Computed values

We ran PBEsol+DMFT on SrPd3Au2 (P6/mmm, No. 191) and found that its calculated band-gap energy is 0.00 eV.
We ran rSCAN on OsGe (P2_13, No. 198) and found that its calculated band-gap energy is 0.43 eV.
We ran HSE06 on La2Rh (R-3m, No. 166) and found that its calculated band-gap energy is 0.00 eV.
When V2W2O11 (R-3m) (on the lattice of Ta2W2O11) is calculated with PBEsol, the calculated band-gap energy is 0.69 eV.
We ran GW (G0W0 from r2SCAN) on Li2H4O2BrI (Pmm2, No. 25) (+0.5% axial strain in the [001] direction) and found that its calculated band-gap energy is 6.49 eV.
We ran PBEsol on CaScAu2Ga2 (P-3m1) (on the lattice of SrScAu2Ga2) and found that its calculated band-gap energy is 0.00 eV.
We ran LDA on VPd2Pt (P4/mmm, No. 123) (-2.4% (100) biaxial strain, out-of-plane dimension fixed) and found that its calculated band-gap energy is 0.00 eV.
We ran AM05 on TiPdNiAl (F-43m, No. 216) and found that its calculated band-gap energy is 0.00 eV.
We ran HSE06 on RbNaLi2S2 (P4mm, No. 99) and found that its calculated band-gap energy is 3.40 eV.
When Ti2PtNiAl2 (P-6m2, No. 187) is calculated with r2SCAN, the calculated band-gap energy is 0.00 eV.
When Zr4VWN6 (C2/m, No. 12) is calculated with HISS (remark: not the ground state), the calculated band-gap energy is 0.00 eV.
We ran r2SCAN on Sr2Bi2O7 (Imma, No. 74) (-1.6% axial strain in the [001] direction) and found that its calculated band-gap energy is 0.80 eV.
When InSCl (R3m, No. 160) is calculated with vdW-DF-cx, the calculated band-gap energy is 1.82 eV.
When SnFe3Ge2 (P6/mmm, No. 191) (-1.5% [11-20] uniaxial strain, lateral dimensions fixed) is calculated with r2SCAN, the calculated band-gap energy is 0.00 eV.
When TaTi2 (Cmmm, No. 65) is calculated with v2-sregTM, the calculated band-gap energy is 0.00 eV.
We ran r2SCAN0+SOC on Ba2MgS3 (P-3m1) and found that its calculated band-gap energy is 3.82 eV.
When ScInN2 (P-3m1) is calculated with HSE06, the calculated band-gap energy is 1.77 eV.
We ran PBEsol on TiCuZnSn (Pmmm) and found that its calculated band-gap energy is 0.00 eV.
We ran r2SCANh on Ba2SrSeO6 (Fm-3m, No. 225) and found that its calculated band-gap energy is 4.25 eV.
We ran r2SCAN on Cd4MgTe5 (R-3m, No. 166) and found that its calculated band-gap energy is 0.00 eV.
When Sn3Ge11 (R3m, No. 160) is calculated with SOGGA, the calculated band-gap energy is 0.00 eV.
We ran DD-r2SCANH on CaMgC4 (Cmmm, No. 65) and found that its calculated band-gap energy is 4.42 eV.
We ran PBEsol on Al3PAs2 (Imm2, No. 44) (biaxially strained by -3% in the (001) plane) and found that its calculated band-gap energy is 1.04 eV.
We ran r2SCAN+D3(BJ) on TlCl2Br (Cm) (at 3 GPa) and found that its calculated band-gap energy is 2.02 eV.
When strontium metasilicate (SrSiO3) (Pm-3m, No. 221) (under an applied pressure of 10 GPa) is calculated with PBEsol, the calculated band-gap energy is 3.59 eV.
When CaLiIn5 (P4/mmm, No. 123) (constrained to the CaZnIn5 lattice) is calculated with HSE06, the calculated band-gap energy is 0.00 eV.
We ran AM05 on herzenbergite (tin monosulfide) (biaxially strained by +3% in the (001) plane) and found that its calculated band-gap energy is 0.64 eV. Experiment gives unstrained SnS (orthorhombic layered, Pnma) a band gap of 1.15 eV (80 K, optical absorption).
When HfNbCN (I4_1md, No. 109) is calculated with HISS, the calculated band-gap energy is 0.00 eV.
We ran rev-vdW-DF2 on LiZnSn (F-43m, No. 216) and found that its calculated band-gap energy is 0.00 eV.
When LaH2I (R-3m, No. 166) is calculated with TASK, the calculated band-gap energy is 3.34 eV.
When Ru3RhAl4 (Cmmm, No. 65) is calculated with SCAN, the calculated band-gap energy is 0.00 eV.
We ran PBEsol on BaCaAu2Bi2 (C2/m, No. 12) and found that its calculated band-gap energy is 0.00 eV.